When Sb2Te2Se (R-3m) is measured, the band gap is 0.34 eV (296 K, optical transmission). HSE06 gives tetradymite-type Sb2Te2Se a calculated least direct gap of 0.35 eV and a calculated band gap with spin-orbit coupling of 0.00 eV.
HSE06 gives rubidium magnesium phosphide (RbMgP) (P4/nmm) a calculated least direct gap of 2.35 eV, a calculated band gap with spin-orbit coupling of 2.26 eV, a density of 2.91 g/cm³ and an energy above competing phases of -103 meV/atom.
r2SCAN+U+rVV10 gives magnesium manganese oxide (Mg8Mn3O11) (R-3m) a calculated least direct gap of 3.26 eV.
HSE06 predicts that barium cadmium niobium oxide (Ba3CdNb2O9) (P-3m1) has a calculated least direct gap of 4.63 eV and a calculated band gap with spin-orbit coupling of 4.46 eV.
HSE06 gives Ga2TeS2 (I41md) a calculated least direct gap of 3.17 eV and a calculated band gap with spin-orbit coupling of 2.94 eV.
HSE06+D3 gives Sb3AsSe6 (P21/m) a calculated least direct gap of 0.52 eV, a calculated band gap with spin-orbit coupling of 0.37 eV, a density of 5.87 g/cm³ and an energy above competing phases of 56 meV/atom.
In the lab, Cd0.8Zn0.2Te (alloy, F-43m) shows an optical gap of 1.57 eV (300 K, transmission cut-on energy, optical transmission). HSE06 gives ordered Cd0.8Zn0.2Te (R3m) a calculated least direct gap of 1.53 eV.
HSE06 predicts that MgZnS2 (I-42d) has a calculated least direct gap of 3.94 eV.
HSE06 predicts that Li2GeTe3 (Cmc21) has a calculated least direct gap of 1.84 eV and a calculated band gap with spin-orbit coupling of 1.26 eV.
HSE06 predicts that magnesium cadmium telluride (MgCd2Te3) (Cc) has a calculated least direct gap of 2.15 eV and a calculated band gap with spin-orbit coupling of 1.86 eV.
HSE06 predicts that Cs2Li3GaO4 (Ibam) has a calculated least direct gap of 5.54 eV.
HSE06 gives Ge2As2Se5 (P-3m1) a calculated least direct gap of 0.70 eV and a calculated band gap with spin-orbit coupling of 0.64 eV.
r2SCAN predicts that potassium titanium oxide (K2Ti2O5) (C2/m) has a calculated least direct gap of 3.81 eV.
As measured, Cu2ZnSiSe4 (Pmn21) has a smallest direct gap of 2.35 eV (wurtz-stannite, 300 K) and a band gap of 2.35 eV (roughly, a direct gap, at room temperature, by electrolyte electroreflectance, on a single crystal). HSE06 gives orthorhombic Cu2ZnSiSe4 a calculated least direct gap of 1.73 eV and a calculated band gap with spin-orbit coupling of 1.69 eV.
HSE06 predicts that magnesium hydride (MgH2) (Pbca) has a calculated least direct gap of 2.98 eV.
HSE06 predicts that ordered Mg0.2Zn0.8Te (P3m1) has a calculated least direct gap of 2.29 eV and a calculated band gap with spin-orbit coupling of 1.98 eV.
HSE06 gives MgPtF6 (R-3) a calculated least direct gap of 4.73 eV.
Measurements on TiO2 (anatase, I41/amd) find a smallest direct gap of 3.5 eV. HSE06 predicts that titanium oxide (TiO2) (P3221) has a calculated least direct gap of 5.24 eV.
HSE06 predicts that orthorhombic BaPbO3 has a calculated least direct gap of 0.53 eV.
HSE06 predicts that Na2UGeO6 (P42/m) has a calculated least direct gap of 4.48 eV and a calculated band gap with spin-orbit coupling of 4.19 eV.
HSE06 gives yttrium iridium oxide (Y2IrO6) (P21/c) a calculated least direct gap of 1.80 eV and a calculated band gap with spin-orbit coupling of 1.71 eV.
HSE06 gives scandium indium oxide (Sc2In4O9) (P-3c1) a calculated least direct gap of 4.19 eV and a calculated band gap with spin-orbit coupling of 4.06 eV.
HSE06 gives corundum-type Mg4Ta2O9 a calculated least direct gap of 5.97 eV and a calculated band gap with spin-orbit coupling of 5.91 eV.
HSE06 predicts that Zn2SiTe4 (I-4) has a calculated least direct gap of 1.82 eV, a calculated band gap with spin-orbit coupling of 1.46 eV, a density of 5.33 g/cm³ and an energy above competing phases of 28 meV/atom.